With r2SCANh, we obtain for Dy4GaSbS9 (Aea2) (remark: 4f levels left out) a calculated min. direct gap of 3.24 eV. Measurements on Dy4GaSbS9 (Aea2) find a band gap of 2.58 eV (orthorhombic).
Calculations on Cs2HgSe2 (Pbam) with SCAN yield a calculated min. direct gap of 2.31 eV. As measured, it has an optical gap of 3.0 eV (at an unstated temperature, by diffuse reflectance, on a powder).
Calculations on RhSb3 (Im-3) with HSE06+D3 yield a calculated min. direct gap of 0.37 eV.
With HSE06+D3, we obtain for brownmillerite Sr2Co2O5 (Ima2) a calculated min. direct gap of 2.66 eV.
Calculations on spinel FeCr2S4 (Fd-3m) with r2SCANh yield a calculated min. direct gap of 1.59 eV.
With r2SCAN+rVV10, corrected for spin-orbit coupling, we obtain for BiTaO4 (Pnna) a calculated min. direct gap of 3.26 eV. Experiment gives BiTaO4 (P-1) a band gap of 2.77 eV (powder, UV-visible diffuse reflectance).
With HSEsol, we obtain for CaMn2O4 (Pbcm) a calculated min. direct gap of 3.76 eV.
Calculations on ferroelectric sodium nitrite with PBE0 yield a calculated min. direct gap of 5.50 eV. Experiment gives it an optical gap of 3.22 eV (77 K, optical absorption onset).
With HSE06 with spin-orbit coupling, we obtain for Li2ZnSnSe4 (Pc) (on the r2SCAN structure) a calculated min. direct gap of 2.46 eV. When it is measured, the band gap is 1.87 eV (monoclinic).
With CAM-B3LYP, we obtain for Cs2CuNbSe4 (Fddd) (based on the r²SCAN-rVV10 crystal structure) a calculated min. direct gap of 5.61 eV.
With G0W0 from r2SCAN, plus r2SCAN's shift by spin-orbit coupling, we obtain for Sr2SnSe5 (P21212) (based on the r²SCAN-rVV10 crystal structure) a calculated min. direct gap of 2.08 eV.
With HSEsol, we obtain for Be2(BO3)(OH) (Pbca) a calculated min. direct gap of 7.72 eV.
Calculations on wurtzite cadmium selenide (P63mc) (based on the r²SCAN-rVV10 crystal structure) with r2SCANh yield a calculated min. direct gap of 1.66 eV. In experiments on it, the band gap is 1.74 eV (300 K).
With r2SCANh, we obtain for BaGa4Se7 (BGSe) (Pc) (based on the r²SCAN-rVV10 crystal structure) a calculated min. direct gap of 2.70 eV. Experiment gives it a band gap of 2.73 eV.
With revTPSS, we obtain for BaMn2As2 (I4/mmm) a calculated min. direct gap of 0.25 eV.
Calculations on euclase (BeAlSiO4(OH)) with vdW-DF2 yield a calculated min. direct gap of 5.39 eV.
With PBE0, we obtain for half-Heusler HoNiSb (geometry optimized with r2SCAN) (remark: 4f levels left out) a calculated min. direct gap of 2.10 eV.
With RPBE, we obtain for RbPb2Cl5 (P21/c) a calculated min. direct gap of 3.55 eV. In the lab, it shows a band gap of 4.83 eV (monoclinic).
Calculations on Zn2GeO4 (zinc germanate) (R-3) (geometry optimized with r2SCAN) with G0W0 from PBE yield a calculated min. direct gap of 4.57 eV. Measurements on it find a band gap of 4.68 eV.
With LC-ωPBE, we obtain for KCu4AsS4 (P21) (geometry optimized with r2SCAN) a calculated min. direct gap of 6.85 eV.
With BEEF-vdW, we obtain for Hg3AsS4Br (P63mc) a calculated min. direct gap of 1.63 eV.
Calculations on Rb2In2(Te4O10)(TeO3)2 (P-1) (on the r2SCAN structure) with G0W0 from HSE06 yield a calculated min. direct gap of 5.60 eV.
With HSE06+D3, we obtain for CsTbCdSe3 (Cmcm) (remark: 4f levels left out) a calculated min. direct gap of 3.14 eV. Experiment gives it a band gap of 2.67 eV (single crystal, (010) face).
With B3LYP, we obtain for BaSm2Ti4O12 (Pm) (remark: 4f levels left out) a calculated min. direct gap of 4.12 eV.